Compound & Space group & System & measured & Method & Remark & Result \\
\hline
CoRuGeSi & Pm & - & - & PET-OMat-S (machine-learned potential) & - & bulk elastic modulus 177 GPa \\
InGa$_{3}$N$_{3}$As & P3m1 & +1.2% [0001] uniaxial strain & - & PET-OMAD-S (machine-learned potential) & - & E$_{strain}$ 1.379 meV/atom; applied uniaxial stress (σ > 0 for tension) 2.379 GPa \\
MgBr2 & - & sheet & - & HSE06@PBE & - & E$_{vac}$ − E$_{VBM}$ 8.13 eV \\
KBiHf$_{2}$O$_{6}$ & Pmm2 & +3% [010] uniaxial strain & - & r2SCAN & - & a-axis lattice constant 4.051 Å; lattice parameter b 8.525 Å; cell parameter along the c axis 4.110 Å; calculated density 8.202 g cm⁻³; average nearest-neighbor distance 2.150 Å; shortest bond length from Hf to its first coordination sphere 1.990 Å \\
half-Heusler TiCoAs & - & at 5 GPa & - & PBE & - & volume 14.3 Å³/atom \\
Cr$_{2}$CN & R-3m & ferromagnetic configuration & - & AM05 & - & magnetic moment 0.77 μB per atom \\
Sn$_{2}$CGe & Pmn2$_{1}$ & at 3 GPa & - & LDA & - & volume 19.7 Å³/atom \\
Ti$_{2}$TaVS$_{8}$ & Cmm2 & under biaxial strain of +0.5% in the (100) plane & - & PBE & - & magnetic moment 0.13 μB per atom \\
Na2BiSbO6 & R3 & +0.5% biaxial strain in the (0001) plane & - & r2SCAN & - & electron band mass 0.45 mₑ \\
CoNiGeSi & P2$_{1}$/m & - & - & PBEsol & - & DOS within ~0.2 eV of E$_{F}$ 0.367 states/eV per atom \\
GeBi$_{2}$Te$_{4}$ & - & 2D slab, uniaxial Δa/a$_{0}$ = +2%, with a the shortest lattice vector & - & r2SCAN & - & electron band mass 0.11 mₑ \\
ScPt$_{3}$B & Pm-3m & - & - & PBEsol & - & formation energy per atom -0.62 eV/atom \\
HfZrSiO$_{6}$ & P3m1 & - & - & PBE & doubtful & hole effective mass m$_{h}$* harmonically averaged over directions 1.352 mₑ \\
IrAl$_{5}$ & R-3c & - & - & revPBE & - & DOS within ~0.4 eV of E$_{F}$ 0.420 states/eV per atom \\
beta-TeVO4 & P21/c & - & - & PBE+U & - & maximum atom-resolved spin moment 1.060 μ_B \\
SiO$_{2}$ (silica) & P3$_{1}$21 & +3.6% biaxial strain parallel to (0001), zero out-of-plane strain & unstrained SiO2 (quartz, P3121): static permittivity 4.5 (approximate) & PBEsol & - & static ε$_{r}$ 4.6 \\
δ-ZrH2 & Fm-3m & - & ZrH2 (I4/mmm): formation enthalpy -40.5 kcal/mol (298 K, decomposition pressures) & rSCAN & - & formation energy per atom -0.66 eV/atom \\
HgSbSe$_{2}$ & R-3m & fixed NaSbSe$_{2}$ cell & - & PBE & - & DOS within ~0.2 eV of E$_{F}$ 0.509 states/eV per atom; avg. Fermi velocity v$_{F}$ 6.700 10⁵ m/s \\
RbAu3PI & P3m1 & - & - & PET-OMat-S (machine-learned potential) & - & single-crystal elastic constant C44 5.75 GPa \\
ordered Hg$_{0.5}$Zn$_{0.5}$Te & P-4m2 & -3% [001] uniaxial strain & - & PET-OMat-S (machine-learned potential) & - & lowest zone-center optical phonon frequency (negative if imaginary) 31.16 1/cm \\
GeTiO$_{4}$ & F-43m & - & - & r2SCAN & doubtful & hole effective mass m$_{h}$* harmonically averaged over directions 2.287 mₑ \\
wurtzite zinc sulfide & - & under +2.4% shear between [11-20] and [1-100] & unstrained ZnS (F-43m): highest zone-centre phonon 277.5 cm⁻¹ (16 K, Raman scattering) & PET-OMat-S (machine-learned potential) & without LO-TO splitting & maximum zone-center phonon frequency (no LO-TO splitting) 322 1/cm \\
VNbO4 & Cmmm & - & - & BLYP & - & DOS within ~0.2 eV of E$_{F}$ 0.538 states/eV per atom; spin polarization near E$_{F}$ 80.97 %; maximum atom-resolved spin moment 1.479 μ_B \\
ordered SnS$_{0.25}$Se$_{1.75}$ & C2 & - & - & r2SCAN & - & mean distance d$_{avg}$ of the 4 nearest atoms from the Sn site 2.531 Å \\
CaCdBr$_{4}$ & C2/m & - & - & PBEsol+D3 & - & bulk elastic modulus 28 GPa \\
Sn$_{3}$Zn$_{2}$S$_{5}$ & I4/mmm & - & - & PBEsol & - & formation energy per atom -0.44 eV/atom \\
VRuS$_{4}$ & P2$_{1}$/c & at 5 GPa & - & r2SCAN & - & magnetic moment 0.50 μB per atom \\
SnSi3O8 & Immm & - & - & PBE & - & volume 9.2 Å³/atom \\
Li2TaNbO6 & R3 & -1% biaxial strain in the (0001) plane & - & PBEsol & - & calculated min. direct gap 3.512 eV \\
GaAl$_{3}$P$_{2}$Sb$_{2}$ & P-4m2 & under biaxial strain of +3% in the (001) plane & - & r2SCAN+D3(BJ) & - & electron band mass 0.32 mₑ \\
Sr$_{3}$Ni$_{2}$O$_{5}$ & Immm & under biaxial strain of +1.2% in the (100) plane & - & PBE & - & a-axis lattice constant 3.551 Å; lattice parameter b 3.870 Å; cell parameter along the c axis 20.62 Å; calculated density 5.394 g cm⁻³; average nearest-neighbor distance 2.133 Å; shortest bond length from Ni to its first coordination sphere 1.935 Å \\
PbSi$_{4}$C$_{2}$Ge$_{3}$ & R3m & under biaxial strain of -1.2% in the (0001) plane & - & rev-vdW-DF2 & - & strain perpendicular to the (0001) plane 0.395 % \\